Calculated properties

formula & symmetry & case & functional & remark & result & experiment \\
\hline
Y2Sc2AlN5 & R3m & -1% uniaxial strain along [1-100] & DFT-PBEsol & without LO-TO splitting & highest zone-center phonon 643 cm⁻¹ & - \\
AgIn3As2S2 & P-4m2 & at 1.5 GPa & DFT (r2SCAN) & without LO-TO splitting & highest zone-center phonon 296 cm⁻¹ & - \\
NaRbI2O6 & Pm & - & DFT (LDA) & - & formation energy -0.9 eV per atom & - \\
SrAs2Se2S2 & P1 & - & DFT-PBEsol & - & calculated band gap 1.0 eV & - \\
MgSn2Bi2 & Cmc21 & - & MACE-MPA-0 (machine-learned potential) & - & volume 30 Å³ per atom & - \\
Ta4GeSi7 & P4mm & - & MS-PBEl & - & formation energy -0.3 eV per atom & - \\
C49-titanium disilicide & - & +3% uniaxial deformation along [001] & rMS-RPBEl & - & volume 14 Å³ per atom & unstrained TiSi2 (Fddd): volume = 14.14 Å³/atom (diffraction) \\
TaTiC2 & P4mm & - & DFT-PBEsol & - & volume 10 Å³ per atom & - \\
AuCs2As & Cmcm & - & DFT (r2SCAN) & without LO-TO splitting & highest zone-center phonon 200 cm⁻¹ & - \\
1T-platinum ditelluride & - & - & DFT (LDA) & - & density of states within about 0.4 eV of the Fermi level 0.410 states/eV per atom & - \\
GaInSc4 & Amm2 & - & DFT (r2SCAN) & - & volume 22 Å³ per atom & - \\
Hg3ZnTeSe3 & Cm & - & DFT (r2SCAN) & - & lowest optical phonon at the zone centre (negative if imaginary) 18.17 cm⁻¹ & - \\
NaBrF2 & P63/mmc & - & DFT (LDA) & - & hole mass (harmonic mean over directions) 1.085 m_e & - \\
cuprite red copper oxide & - & under biaxial strain of -1.5% in the (111) plane & PET-MAD-S 1.6 (machine-learned potential) & - & energy relative to the unstrained cell 0.497 meV/atom; mean in-plane stress, positive in tension -0.441 GPa & - \\
InCuSr2O3S & P4/nmm & under biaxial strain of +1.6% in the (001) plane & AM05 & - & energy relative to the unstrained cell 4.114 meV/atom; mean in-plane stress, positive in tension 2.641 GPa & - \\
InKSi2O6 & C2/c & - & DFT (r2SCAN) & - & electron effective mass 0.45 electron masses & - \\
AlNa2H5 & P4/mmm & - & DFT (r2SCAN) & - & formation energy -0.2 eV per atom & - \\
beta-AuSe & C2/m & +1.5% uniaxial strain along [001] & rev-vdW-DF2 & - & density of states within about 0.2 eV of the Fermi level 0.091 states/eV per atom & - \\
AlTi2N & P63/mmc & +1% uniaxial deformation along [1-100] & HISS & - & volume 13 Å³ per atom & - \\
HgW8 & I4/mmm & - & PET-MAD-S 1.6 (machine-learned potential) & without LO-TO splitting & highest zone-center phonon 216 cm⁻¹ & - \\
Cu3Si (tricopper silicide) & P2/m & lattice parameters set to Pt3Si values & DFT (r2SCAN) & - & calculated band gap 0.0 eV & - \\
Sn2PbCaTe4 & P2/m & - & hybrid DFT (HSE06) & - & calculated band gap 0.9 eV & - \\
K3Na2AgTe3 & Amm2 & - & DFT-PBEsol & doubtful: the cell and its end members may not have kept one structure & energy of mixing from KNaTe and KAgTe in the P-62m structure 3.939 meV/atom & - \\
Pb3Sn2Se2Te3 & R3m & - & DFT-PBEsol & - & formation energy -0.4 eV per atom & - \\
Pd7Ca & Fm-3m & - & HSE12 & - & bulk modulus 136 GPa & - \\
GaCuAg & Cc & - & DFT (r2SCAN) & - & volume 15 Å³ per atom & - \\
Ba2PI & R3m & - & DFT-PBEsol & - & elastic constant C13 17.14 GPa; elastic constant C33 49.84 GPa; elastic constant C44 14.24 GPa; Poisson's ratio (Hill average) 0.285; longitudinal speed of sound in a polycrystal 3.160 km/s; transverse speed of sound in a polycrystal 1.733 km/s & - \\
Ir2Sc3Hf & Fmm2 & lattice parameters set to HfSc3Co2 values & hybrid DFT (HSE06) & - & lowest optical phonon at the zone centre (negative if imaginary) 102.5 cm⁻¹ & - \\
rocksalt magnesium telluride & - & - & hybrid DFT (HSE06) & - & calculated band gap 1.0 eV & MgTe (phase not stated): band gap = 3.49 eV \\
Ir2O3 (diiridium trioxide) & R-3c & - & SCAN+rVV10 & - & calculated band gap 1.4 eV & - \\
InGd3O & P-4m2 & - & hybrid DFT (HSE06) & - & calculated band gap 0.0 eV & - \\
BiPO4 & Cmcm & - & DFT (r2SCAN) & - & lattice constant a 6.994 Å; lattice constant b 6.399 Å; lattice constant c 7.201 Å; density 6.264 g/cm³; mean distance to the nearest neighbour 1.681 Å & BiPO4 (P21/m): density = 6.323 g/cm³ \\